First-principles data

Hg-Pb compound HgPb (P-6m2) by revTPSS => volume 26.7 Å³ per atom
sellaite (magnesium difluoride), under biaxial strain of -3.6% in the (001) plane by DFT (LDA) => volume 10.0 Å³ per atom [observed: unstrained MgF2 (P42/mnm): volume 10.87 Å³/atom (diffraction)]
scandium gallium aluminum nitride ScGaAl2N4 (P-42m) by DFT (LDA) => volume 11.3 Å³ per atom
As1 Br1 Ni2 (P-4m2) by AM05+U => volume 17.6 Å³ per atom
zirconium niobium titanium silicide ZrNb2TiSi4 (Pmm2) by MS2 (remark: doubtful) => volume 16.0 Å³ per atom
RbGeBr3 (rubidium germanium tribromide) (Pm-3m), under 2 GPa by PET-OMat-S (machine-learned potential) => volume 32.2 Å³ per atom [observed: RbGeBr3 (Pna21) at ambient pressure: volume 34.80 Å³/atom (diffraction)]
ordered Ge0.5Si0.5O2 (P321), under biaxial strain of -0.8% in the (0001) plane by DFT-r2SCAN => volume 16.5 Å³ per atom
ordered Cd0.5Zn0.5S (P-4m2), under biaxial strain of +1% in the (110) plane by DFT-PBE => volume 23.1 Å³ per atom